DFT results

When LiAg4F5 (I4/m) is calculated with r²SCAN, the formation energy is -1.54 eV/atom.

We ran r2SCAN+D3(BJ)-ATM on Sr2ZnO2I2 (C2/m) and found that its formation energy is -2.32 eV/atom.

When WTiC2 (P-6) is calculated with r2SCAN+SOC, the formation energy is -0.04 eV/atom.

When Cs3ClBr2 (P-3m1) is calculated with r²SCAN, the formation energy is -2.16 eV/atom.

When HfZrMo2Si2 (Cm) is calculated with PBEsol, the formation energy is -0.58 eV/atom.

When Hf2W3Pt (R-3m) is calculated with HSE06, the formation energy is -0.27 eV/atom.

We ran LAK on Y2PtAu (Fm-3m) and found that its formation energy is -1.10 eV/atom.

When AlGa3SnSb2Te (Cm) is calculated with r²SCAN, the formation energy is -0.21 eV/atom.

When Mg2Cd2SeS3 (P1) is calculated with WC, the formation energy is -0.94 eV/atom.

When CaTiF5 (C2/c) is calculated with r²SCAN, the formation energy is -3.91 eV/atom.

We ran optPBE-vdW on K2Li4BiAs (Pmm2) and found that its formation energy is -0.59 eV/atom.

When Co3GaAl2 (P4/mmm) is calculated with LDA, the formation energy is -0.60 eV/atom.

When Hf2PtS4Se2 (C2/m) is calculated with PBEsol (remark: doubtful: it includes the strain energy of another functional's geometry), the formation energy is -1.12 eV/atom.

When PbHgTeSe (Cm) is calculated with r²SCAN, the formation energy is -0.30 eV/atom.

When cubic CsCdCl3 is calculated with MS-PBEl, the formation energy is -1.47 eV/atom. Experiment gives CsCdCl3 (6-layer polytype, P63/mmc) a formation enthalpy of -873 kJ/mol (powder, 298.1 K, solution calorimetry).

We ran PBEsol on SrPt2Au3 (P6/mmm) and found that its formation energy is -0.41 eV/atom.